Ga(NO₂)(NO₃)₄ in No. 82; r2SCAN+rVV10; cell volume per atom: 12 Å3/atom [experiment: Ga(NO2)(NO3)4 (C2): volume = 12.78 Å³/atom (173 K, diffraction)]
BaSrLaBiO₆ in No. 2; HSE06 hybrid DFT; cell volume per atom: 16 Å3/atom